Q: What does r2SCANh give for orthorhombic Ga$_{11}$Ge$_2$In$_{12}$P$_{23}$ (#38) (ISPIN = 1)?
A: The density ρ is 4.54 g/cm3.

Task: estimate the HSE result for tetragonal LiO$_4$SiTi (#91).
Answer: net spin moment 0.00 μB/atom

Q: What does RPA, on RPBE's structures give for a (111)-oriented surface of cubic Ge$_2$Ir (#225) (sites: 1)?
A: The E$_{ads}$(H) from the RPA is -0.21 eV.

Task: estimate the r2SCAN+rVV10 result for rhombohedral N$_{12}$Pb$_4$Sr$_{11}$W$_3$ (#146).
Answer: net spin moment 0.00 μB/atom

Task: estimate the r²SCAN result for tetragonal Hf$_3$Ru$_2$Sn$_2$ (#139).
Answer: density ρ 11.46 g/cm3, decomposition energy (negative if stable) 159 meV atom⁻¹, cohesion energy 5.93 eV/atom and total DOS at the Fermi energy 0.76 per eV per atom

Q: What does r²SCAN give for monoclinic BiMg$_{16}$O$_{32}$Zr$_7$ (#10)?
A: The density ρ is 3.98 g/cm3, the decomposition energy (negative if stable) is 104 meV atom⁻¹ and the cohesion energy is 5.92 eV/atom.

Task: estimate the r²SCAN result for cubic MnRhSc$_2$ (#225).
Answer: largest site-resolved magnetic moment 4.04 μ_B, volume magnetization μ$_{0M}$ 0.65 T, magnitude of the spin polarisation of the Fermi-level density of states 2 % and FM stabilisation energy against the most favourable competing order 17 meV per magnetic atom

Q: What does r²SCAN give for tetragonal O$_3$Te (#137)?
A: The average volume per atom is 11.9 Å³ per atom.
In experiments on O3Te (R-3c), the volume is 11.35 Å³/atom (diffraction).